{"formula": "trigonal Te", "sg": "P3121", "case": "+2% biaxial strain in the (0001) plane", "xc": "PBE+D3(BJ)", "lattice constant a [Å]": 4.388, "lattice constant c [Å]": 5.859, "density [g/cm³]": 6.508, "strain normal to the (0001) plane [%]": -1.556, "expt.": "unstrained Te (P3121): a = 4.45, c = 5.91 Å (298 K); unstrained Te (hexagonal-rhombohedral, metallic, P3121): density 6.24 g/cm³"}
{"formula": "FeB-type MnB", "sg": "Pnma", "case": "at 3 GPa", "xc": "DFT (PBEsol)", "lattice constant a [Å]": 5.343, "lattice constant b [Å]": 2.953, "lattice constant c [Å]": 4.059, "density [g/cm³]": 6.819, "mean distance to the nearest neighbour [Å]": 1.963, "shortest distance from B to its first shell of neighbours [Å]": 1.794, "expt.": "MnB (Pnma): a = 5.56, b = 2.977, c = 4.145 Å (diffraction, on the paper's own axes); MnB (Pnma) at ambient pressure: density 6.2 g/cm³ (288 K)"}
{"formula": "SiGe3O8", "sg": "Immm, #71", "case": "at p = 4.5 GPa", "xc": "DFT (PBEsol)", "lattice constant a [Å]": 5.657, "lattice constant b [Å]": 6.122, "lattice constant c [Å]": 6.141, "density [g/cm³]": 5.840, "mean distance to the nearest neighbour [Å]": 1.822, "shortest distance from O to its first shell of neighbours [Å]": 1.782}
{"formula": "FeCuSi2", "sg": "Pmn21", "case": "at 6 GPa", "xc": "DFT (PBEsol)", "lattice constant a [Å]": 2.827, "lattice constant b [Å]": 5.566, "lattice constant c [Å]": 5.891, "density [g/cm³]": 6.290, "mean distance to the nearest neighbour [Å]": 2.274, "mean distance from the Cu site to its 6 nearest neighbours [Å]": 2.359}